When a sheet of Hf2Zr2Se5S3 is calculated with HSE, the ionization energy is 6.3 eV.
When the (100) surface of In2AlAs3 (I-4m2) (4.2 Å film) is calculated with HSEsol, the ionization energy is 5.7 eV.
We ran optB86b-vdW on a (11-20) slab of ferroelectric lithium metaniobate (7.6 Å thick film) and found that its ionization energy is 7.3 eV.
When a sheet of BiSbOS2 is calculated with GGA-PBEsol (remark: doubtful), the ionization energy is 4.9 eV.
We ran GGA-PBE on a (110) film of Mg2Si (about 11 Å thick) and found that its ionization energy is 4.0 eV.
When the (100) surface of Ag2S (Cmcm) (4.7 Å film) is calculated with GGA-PBEsol, the ionization energy is 5.6 eV.
When a (10-10) slab of Al6C3SeS2 (P31m) (10.4 Å thick film) is calculated with GGA-PBEsol, the ionization energy is 4.8 eV.
When a sheet of Cr2SOBr2 is calculated with HSE (remark: doubtful), the ionization energy is 7.1 eV.
We ran GGA-PBE on a (001) slab of BaSiN2 (Cmce) (7.6 Å thick film) and found that its ionization energy is 2.9 eV.
We ran LAK on a (010) slab of TiGeO4 (Cmmm) (13.0 Å thick film) and found that its ionization energy is 8.2 eV.
When a (110) slab of cubic aluminium nitride (F-43m) (15.5 Å thick film) is calculated with HSE, the ionization energy is 6.5 eV. Experiment gives AlN (P63mc) an ionisation energy of 9.5 eV (air-exposed epitaxial film, unchanged after sputter and anneal, synchrotron ARUPS).
When a (110) slab of gallium(III) antimonide (8.6 Å thick film) is calculated with GGA-PBE, the ionization energy is 4.4 eV. As measured, the (110) surface of GaSb (F-43m) has an ionisation energy of 4.91 eV ((110) face).
When a sheet of boron monophosphide (P6_3/mmc) (N = 2 layers) is calculated with DFT-LDA, the ionization energy is 5.4 eV.
We ran GGA-PBEsol on a (11-20) slab of ordered HgSe0.5Te0.5 (P3m1) (6.7 Å thick film) and found that its ionization energy is 5.3 eV.
We ran r2SCAN0 on a (11-20) slab of indium mononitride (5.4 Å thick film) and found that its ionization energy is 6.3 eV.
When the (100) surface of Rb2CdCl4 (I4/mmm) (13.0 Å film) is calculated with PBE+D3(BJ), the ionization energy is 6.2 eV.
When a (100) slab of beta-dilithium sulfate (8.1 Å thick film) is calculated with GGA-PBE, the ionization energy is 7.3 eV.
When the (11-20) surface of ScZnInO4 (R3m) (8.5 Å film) is calculated with GGA-PBEsol, the ionization energy is 5.4 eV.
We ran r2SCAN+rVV10 on a (11-20) film of GaP (about 8 Å thick) and found that its ionization energy is 5.8 eV.
When a sheet of ordered Hf0.4Zr0.6S2 is calculated with GGA-PBE, the ionization energy is 6.4 eV.
We ran HSE06@PBE on a (110) slab of germanium(IV) selenide (I-42d) (8.6 Å thick film) and found that its ionization energy is 6.8 eV.
We ran HSE on a sheet of ScNbN2Br2 (Pmm2) (1-layer-thick film) (remark: doubtful) and found that its ionization energy is 7.6 eV.
We ran rev-vdW-DF2 on a (110) film of PbSe (about 13 Å thick, with Ge for the outermost Pb) and found that its ionization energy is 5.4 eV.
When a (001) slab of germanium (9.9 Å layer with hydrogen surface passivation) is calculated with GGA-PBEsol, the ionization energy is 4.7 eV.